Relaxed structures from a DFT study of Ce on Ti's site in SrTiO3 (Pm-3m)

They can include metastable forms and reference structures, such as a clean host or a free molecule. Learned potentials proposed many of the starting structures, and made any amorphous part.

A periodic cell (CeO36Sr12Ti11, charge +1, net moment 1 μB), relaxed in DD-RSH-CAM with forces of up to 0.12 eV/Å left:
60
Lattice="3.9067 7.8133 3.9067 3.9067 3.9067 -7.8133 -3.9067 7.8133 -3.9067" pbc="T T T"
O 0.005 9.846 -9.827
Ti 1.93 9.712 -9.728
Ce 1.962 13.668 -9.7
Sr -0.005 7.839 -7.784
Sr 3.863 7.863 -7.815
O -1.879 9.753 -7.834
O 1.878 9.758 -7.82
Sr -0.1 11.609 -7.764
Sr 3.963 15.705 -7.748
O 2.455 13.613 -7.567
Ti 1.887 5.856 -5.858
O -0.035 5.994 -5.931
O 2.046 7.808 -5.886
Ti -1.913 9.73 -5.894
O 3.887 9.937 -5.95
O 2.01 15.637 -5.864
O 5.634 7.975 -5.758
O -0.013 9.659 -5.803
Ti 1.982 9.799 -5.841
O 1.788 11.707 -5.808
Ti 1.832 13.692 -5.794
O 5.773 15.598 -5.84
O 3.744 5.663 -5.684
O 3.913 13.581 -5.691
Sr 0.041 7.781 -3.953
O -2.121 9.845 -4.041
Sr 0.025 11.76 -3.961
O 1.784 5.908 -3.896
Sr 3.797 7.902 -3.868
O 2.092 9.727 -3.933
O 5.809 9.866 -3.895
Sr 3.901 11.675 -3.873
Sr 7.782 11.659 -3.931
O 5.869 13.64 -3.937
O 1.873 13.694 -3.908
O 0.159 9.967 -2.174
O 3.916 5.958 -2.11
O 2.079 3.926 -2.02
Ti 1.887 5.828 -1.982
O -1.747 7.65 -2.019
Ti 5.837 9.767 -1.971
O 2.115 11.736 -1.984
O 1.864 7.82 -1.934
O 3.918 9.661 -1.884
Ti 1.981 9.771 -1.943
O 5.689 11.715 -1.914
O -0.007 13.576 -1.883
Ti 1.962 13.649 -1.916
O 1.841 15.632 -1.946
O 0.019 5.694 -1.849
O 2.045 5.846 -0.007
Sr 0.099 7.71 0.011
Sr 3.916 7.811 -0.012
O 1.833 9.794 0.009
Sr 3.916 11.727 -0.019
O 2.005 13.604 -0.02
O 3.9 9.87 1.819
Ti 1.981 5.91 1.942
O 2.067 7.846 1.902
Ti 2.09 9.772 1.931
